Calculated properties

## černýite (copper cadmium tin sulphide), at 3 GPa
PET-MAD-S 1.6 (machine-learned potential) results
cell volume per atom: 20.4 Å³/atom

## InPtPd₂ (P4/mmm)
PET-OMAD-S (machine-learned potential) results
cell volume per atom: 15.7 Å³/atom

## LaH2I (R-3m)
HISS results
calculated band gap: 3.44 eV

## Pd₇Au (Fm-3m)
DFT-HSE06 results
density of states within about 0.2 eV of the Fermi energy: 1.490 states/eV per atom

## scandium orthoniobate (C2/c)
DFT-PBEsol results
CBM effective mass: 1.37 m₀

## In₂Al₂GaN₄As (Imm2)
DFT-r2SCAN results
cell volume per atom: 14.3 Å³/atom

## Na₂SrPbBr₆ (R3)
DFT-PBEsol results
stiffness matrix element C33: 24.23 GPa
stiffness matrix element C44: 8.39 GPa
Poisson's ratio (Voigt–Reuss–Hill average): 0.352
v_L (polycrystal): 2.589 km s⁻¹
S-wave velocity of the polycrystalline material: 1.237 km s⁻¹
Debye temperature Θ_D from the average sound velocity: 129.3 K

## Hf₂NbSe₂Te₄ (P3m1), +1% uniaxial strain along [11-20]
r²SCAN+D3(BJ) results
density of states within about 0.2 eV of the Fermi energy: 0.373 states/eV per atom
strain energy E_s: 0.652 meV per atom
uniaxial normal stress (compression negative): 0.811 GPa

## SrLiN (I4mm)
RPA@r²SCAN results
ΔE_f: -0.07 eV/atom

## NaVOBr₃Cl (P1)
rVV10 results
ΔE_f: -1.58 eV/atom

## CsSnCl3 (I4/mcm)
SCAN+rVV10 results
ΔE_f: -1.66 eV/atom

## B1 indium monoarsenide, -2% biaxial strain in the (001) plane
DFT-r2SCAN results
cell volume per atom: 22.2 Å³/atom
measured: unstrained InAs (F-43m): volume 27.79 Å³/atom (diffraction)